Computed values

formula, symmetry, system, functional, remark, result, experiment
Sc4IrCu2In, R-3m, -, PBEsol, -, density of states within about 0.2 eV of the Fermi level 0.630 states/eV per atom; shear modulus (Hill average) 43.14 GPa; Young's modulus (Hill average) 113.9 GPa; elastic constant C11 169.2 GPa; elastic constant C12 87.89 GPa; elastic constant C13 59.75 GPa, -
tetragonal ScZrZn₂, "P4/mmm, #123", -, SCAN+rVV10, -, density of states within about 0.2 eV of the Fermi level 0.819 states/eV per atom; mean Fermi velocity 2.511 10⁵ m/s, -
tetragonal Zr₄AuAg (110) surface, "P4/mmm, #123", 9.2 Å film, r2SCAN+rVV10+SOC, -, density of states within about 0.2 eV of the Fermi level 1.328 states/eV per atom, -
Ti5WCo4, P4/mmm, "(110) surface, 4.3 Å film", HISS, doubtful, density of states within about 0.2 eV of the Fermi level 0.580 states/eV per atom, -
GdP, Fm-3m, -, HSE06, -, density of states within about 0.2 eV of the Fermi level 0.055 states/eV per atom; spin polarisation near the Fermi level 65.25 %; largest spin moment on one atom 6.882 μB, -
trigonal Co₂GaGe₂, "P3̄m1, #164", -, WC, -, density of states within about 0.2 eV of the Fermi level 0.340 states/eV per atom, -
trigonal Ru₂Co, "P3̄m1, #164", -, optB88-vdW, -, density of states within about 0.2 eV of the Fermi level 1.350 states/eV per atom; mean Fermi velocity 3.978 10⁵ m/s; spin polarisation near the Fermi level -1.21 %; largest spin moment on one atom 0.757 μB, -
Pt2NiCu3, C2/m, "(110) surface, 10.1 Å film", r2SCAN, -, density of states within about 0.2 eV of the Fermi level 0.759 states/eV per atom, -
orthorhombic Pt₂PdB (100) surface, "Cmcm, #63", 8.4 Å film, HSE12s, -, density of states within about 0.2 eV of the Fermi level 0.404 states/eV per atom, -
trigonal HfNbSnS₆, "P312, #149", "sheet, 2 layers", MS0, -, density of states within about 0.2 eV of the Fermi level 0.225 states/eV per atom, -
CoPtCu2, I4/mmm, "(100) surface, 7.3 Å film", r2SCAN, -, density of states within about 0.2 eV of the Fermi level 0.510 states/eV per atom; spin polarisation near the Fermi level -34.73 %; largest spin moment on one atom 2.088 μB, -
tetragonal SrAuP, "I4₁md, #109", -, WC, -, density of states within about 0.2 eV of the Fermi level 0.268 states/eV per atom, -
rhombohedral InTeS₂ (112̄0) surface, "R3̄m, #166", 3.8 Å film, LDA, "doubtful: the k-points may have missed a band edge, or a crossing of bands", density of states within about 0.2 eV of the Fermi level 0.173 states/eV per atom, -
Au₂InSn, -, "(100) film, about 8 Å thick ({11-20} on the underlying hexagonal axes), with Bi for the outermost In", HSE06, -, density of states within about 0.2 eV of the Fermi level 0.325 states/eV per atom, -
orthorhombic LaCo₂Zn₅ (010) surface, "Immm, #71", 3.6 Å film, r2SCAN, doubtful, density of states within about 0.2 eV of the Fermi level 0.658 states/eV per atom, -
tetragonal TiAu₃Zn₂, "P4/mmm, #123", -, HSE06, -, density of states within about 0.2 eV of the Fermi level 0.339 states/eV per atom; spin polarisation near the Fermi level 3.41 %; largest spin moment on one atom 1.012 μB, -
monoclinic SrCa₂Cu₉ (100) surface, "C2/m, #12", 12.6 Å film, r2SCAN+D3(BJ), "doubtful: the k-mesh, or the interpolation on it, may be too coarse", density of states within about 0.2 eV of the Fermi level 0.361 states/eV per atom, -
rhombohedral Ag₂Cu₅, "R3̄m, #166", -, PBEsol, -, density of states within about 0.2 eV of the Fermi level 0.289 states/eV per atom; shear modulus (Hill average) 45.86 GPa; Young's modulus (Hill average) 124.6 GPa; elastic constant C11 226.2 GPa; elastic constant C12 116.0 GPa; elastic constant C13 100.1 GPa, -
Sn, -, "(110) film, about 8 Å thick, with Ge for the outermost Sn", PBEsol, doubtful, density of states within about 0.2 eV of the Fermi level 0.491 states/eV per atom, -
tetragonal Ni₂AuZn, "I4̄m2, #119", -, MGGAC, -, density of states within about 0.2 eV of the Fermi level 0.972 states/eV per atom; mean Fermi velocity 2.606 10⁵ m/s, -
Y2Cu2Ga, Immm, "(100) surface, 4.1 Å film", HSE06, -, density of states within about 0.2 eV of the Fermi level 0.565 states/eV per atom, -
LiPdH, P4/mmm, "(110) surface, 21.4 Å film", r2SCAN, -, density of states within about 0.2 eV of the Fermi level 0.129 states/eV per atom, -
Cu2Al, P-3m1, -, PBEsol+D3(BJ), -, density of states within about 0.2 eV of the Fermi level 0.223 states/eV per atom, -
tetragonal PrMn₂Ge₂, "I4/mmm, #139", -, mBEEF, -, density of states within about 0.2 eV of the Fermi level 1.468 states/eV per atom; spin polarisation near the Fermi level 44.66 %; largest spin moment on one atom 3.244 μB, "ordered moment 2.8 μB (for Mn, 2 K, neutron diffraction)"